Simulation summary

Compound, Space group, System, lab value, Theory, Volume [Å³ per atom]
LiAgSc2Se3Te, "P1, triclinic", -, -, vdW-DF-cx, 28
NaFe2IO6, "R3, rhombohedral", -, -, HISS, 12
ZnY2O4, "Fd-3m, cubic", -, -, MACE-MPA-0 (machine-learned potential), 15
β-W, -, -2.4% equibiaxial strain in (110), unstrained W (Pm-3n): volume = 16.42 Å³/atom (diffraction), MACE-MPA-0 (machine-learned potential), 16